Calculated properties

Q: What does PBE+D3(BJ) give for neutral O_i in TaS2 (tantalum sulfide) (R-3m) (24-atom cell)?
A: The greatest distance moved by any host atom is 0.737 Å.

Q: What does PBE give for H_N (site 3 of 3) in ordered Hf0.8Zr0.2N (C2/m) (1 in 15)?
A: The density of states within about 0.4 eV of the Fermi energy is 0.294 states/eV per atom.

Task: estimate the PBEsol result for the Fe-Cu compound Fe3Cu (Pm-3m).
Answer: calculated density 8.829 g/cm³, avg. NN distance rNN 2.486 Å, a-axis length 3.516 Å, mean separation ⟨d⟩ between iron and its 12 closest neighbors 2.486 Å and mean separation ⟨d⟩ between copper and its 12 closest neighbors 2.486 Å

Q: What does PBEsol give for the (100) surface of Ca2Au2Pb (P4/mbm) (7.9 Å film)?
A: The surface energy is 0.90 J m-2.

Q: What does RPBE give for a (101)-oriented surface of L10 FeNi (8.1 Å film) (remark: doubtful: it includes the strain energy of another functional's geometry)?
A: The surface energy is 2.14 J m-2.

Task: estimate the revPBE result for a (010)-oriented surface of baddeleyite-type HfO2 (7.8 Å film).
Answer: E_vac − E_VBM 3.42 eV

Task: estimate the r2SCAN result for a (100)-oriented surface of ordered Hf0.8Zr0.2C (C2/m) (14.1 Å film).
Answer: E_vac − EF 3.81 eV

Q: What does LDA give for Sb_Sn in MoSnS2Se2 (P3m1) (1 in 4)?
A: The substitution energy E_sub is 0.31 eV.

Task: estimate the PBE+D3(BJ) result for a nanosheet of TaHf2S5Se (Cm) (1 layer).
Answer: ΔEf -1.32 eV per atom

Task: estimate the PBEsol result for a (110)-oriented slab of InN (indium nitride) (about 8 Å thick).
Answer: E_vac − EF 4.54 eV

Q: What does r²SCAN+SOC give for the La-Pd compound LaPd5 (P6/mmm)?
A: The density of states within about 0.4 eV of the Fermi energy is 0.670 states/eV per atom.

Task: estimate the PBE result for a (11-20)-oriented slab of Bi (about 12 Å thick, with In for the outermost Bi).
Answer: E_vac − EF 3.78 eV

Q: What does PBEsol give for GaVS4 (gallium vanadium sulfide) (Cmcm)?
A: The atomic volume is 20.2 Å3/atom.

Task: estimate the MACE-MPA-0+D3(BJ) (machine-learned potential) result for neutral Va_S in ordered GaSe0.5S0.5 (R3m) (52-atom cell, from the pure elements).
Answer: defect formation enthalpy ΔHf 2.91 eV

Experimentally, bulk YNbO4 (monoclinic fergusonite, C2/c) has a band gap of 4.55 eV (powder, UV-vis diffuse reflectance).
Task: estimate the HSE06@PBE result for a (001)-oriented surface of YNbO4 (yttrium niobium oxide) (P2/c) (10.5 Å film).
Answer: calculated band gap 5.53 eV

Task: estimate the r2SCAN result for a (11-20)-oriented surface of Sn2Si3C4Ge (R3m) (6.8 Å film).
Answer: density of states within about 0.2 eV of the Fermi energy 0.152 states/eV per atom